Calculated properties

HSE gives rhombohedral Pa$_{2}$O$_{4}$S in R-3m a computed least direct gap of 3.57 eV. r2SCAN+rVV10 predicts that orthorhombic Zr$_{2}$Sc$_{3}$K$_{3}$O$_{10}$ in Ama2 has a magnetic moment of 0.00 μB/atom. r2SCAN+rVV10 gives monoclinic LiH$_{4}$BO$_{4}$ in C2 a formation energy of -1.67 eV/atom. Experimentally, LiH4BO4 (Pbca) has a formation enthalpy of -1627.5 kJ/mol. r2SCAN+U predicts that monoclinic NiNaF$_{4}$ in P2$_{1}$/c has a density of 3.66 g/cm³ and an energy above competing phases of 14 meV/atom. r2SCAN+rVV10 predicts that Rb3CrI5Cl in Amm2 has a density of 3.67 g/cm³, an energy above competing phases of 87 meV/atom and a cohesive energy of 2.81 eV/atom. HSE predicts that K2AlTaS5 in P-1 has a computed least direct gap of 1.57 eV. r²SCAN gives rhombohedral PbF$_{4}$ in R-3 a volume of 16.9 Å³/atom. In experiments on PbF4 (I4/mmm), the volume is 14.48 Å³/atom (diffraction). HSEsol predicts that monoclinic Al$_{2}$NaKS$_{4}$ in C2 has a computed least direct gap of 4.38 eV, a density of 2.03 g/cm³ and an energy above competing phases of 50 meV/atom. r²SCAN gives CdSiP2 in I-42d an electronic permittivity by r2SCAN of 9.61. r²SCAN predicts that orthorhombic Nb$_{4}$NaO$_{10}$ in Cmmm has a magnetic moment of 0.00 μB/atom. r2SCAN+U gives Ba2FeO4 in P21/c a largest atomic moment of 3.01 μB, a magnetisation of 0.00 T and a lead of parallel spins over the best other order of -5 meV per magnetic atom. r2SCAN+U predicts that K2MgCrF6 in P4/mbm has a formation energy of -3.22 eV/atom. r²SCAN gives Sr2FeInO5 in Ima2 a largest atomic moment of 3.56 μB, a magnetisation of 0.00 T and a lead of parallel spins over the best other order of -171 meV per magnetic atom. r2SCAN+rVV10 gives monoclinic Mo$_{2}$MgNd$_{2}$O$_{10}$ in P2$_{1}$/c a formation energy of -2.77 eV/atom. r²SCAN gives hieratite (K$_{2}$SiF$_{6}$) a bulk modulus of 25 GPa. LAK gives orthorhombic MnSrSbAs in Imm2 a computed band gap in LAK of 0.00 eV.